Calculated properties

| crystal | symmetry | case | functional | remark | result | measured |
|---|---|---|---|---|---|---|
| CuAu-type copper indium sulfide | - | +3% biaxial strain parallel to (110) | HSE06 | without LO-TO splitting | highest zone-center phonon 300 cm-1 | unstrained CuInS2 (I-42d): highest zone-centre phonon 328 cm⁻¹ (infrared spectroscopy) |
| ordered MgS0.2Se0.2Te0.6 | R3m | - | MACE-MPA-0 (machine-learned potential) | without LO-TO splitting | highest zone-center phonon 339 cm-1 | - |
| WRu2Pt | P4/mmm | - | PBEsol | - | bulk modulus 340 GPa | - |
| TiMo2TaSi4 | Pmm2 | +3% uniaxial strain along [010] | MS1 | - | volume 14.9 Å³/atom | - |
| SiO2 (silica) | P6_322 | under uniaxial strain of +2.4% in the [0001] direction, other dimensions fixed | PBEsol | - | computed band gap 5.44 eV | unstrained SiO2 (phase not stated): band gap 9.0 eV (indirect) |
| ordered Mg0.5Cd0.5Mn2Te3 | P3m1 | - | MS0 | not the ground state; doubtful: it includes the strain energy of another functional's geometry | formation energy -0.50 eV/atom | - |
| ordered In0.5Al0.5Sb0.25As0.75 | P-4m2 | under uniaxial strain of +1.5% in the [001] direction, other dimensions fixed | HSE06 | - | lowest optical phonon at the zone centre (negative if imaginary) 42.80 cm⁻¹ | - |
| HfAl2MgO6 | R3 | - | r2SCAN | - | shear modulus (Hill average) 109.8 GPa; Young's modulus (Hill average) 277.4 GPa; elastic constant C11 392.4 GPa; elastic constant C12 168.5 GPa; elastic constant C13 96.38 GPa | - |